First-principles data

intermetallic Ag2CuAl4 in Imm2, No. 44 by GGA-PBEsol → density of states N(E) averaged over approximately E_F ± 0.2 eV 0.338 states/eV per atom
tellurantimony (antimony telluride) by r2SCAN+rVV10 → lattice parameter along the a axis 4.286 Å, c-axis lattice parameter 30.92 Å; vs measured: a = 4.264, c = 30.453 Å (tetradymite type)
intermetallic BaCaPdAg in C2, No. 5 by r²SCAN → density of states N(E) averaged over approximately E_F ± 0.4 eV 0.468 states/eV per atom, Voigt–Reuss–Hill shear modulus 15.50 GPa, VRH-averaged elastic modulus E 40.50 GPa, Poisson's ratio (Hill) 0.307, longitudinal wave speed c_L in a polycrystal 3.155 km s⁻¹, transverse acoustic velocity v_T in polycrystalline form 1.666 km s⁻¹
Cr2Pt6B (chromium platinum boride) in Fm-3m, No. 225, (111) surface, 9.2 Å film by GGA-PBEsol → WF 5.6 eV
intermetallic HfNbZn2 in P4/mmm, No. 123, Sc at the Hf position, 1 in 8 by GGA-PBEsol → substitutional energy 0.0 eV
intermetallic Sc6FeCoAg4 in Amm2, No. 38 by HSE → V/N 18 Å³/atom
delafossite copper aluminum oxide in R-3m, No. 166, Se at the Al position, 1 in 7 by PBEsol+SOC → net spin magnetization integrated over the cell 0.981 μ_B, max. atomic spin moment m_s 0.386 μ_B, maximum on-site orbital magnetic moment (absolute value) 0.004 μ_B
intermetallic MnNi in Pmma, No. 51 by GGA-PBEsol → V/N 10 Å³/atom; vs measured: MnNi (P4/mmm): volume = 11.89 Å³/atom (diffraction)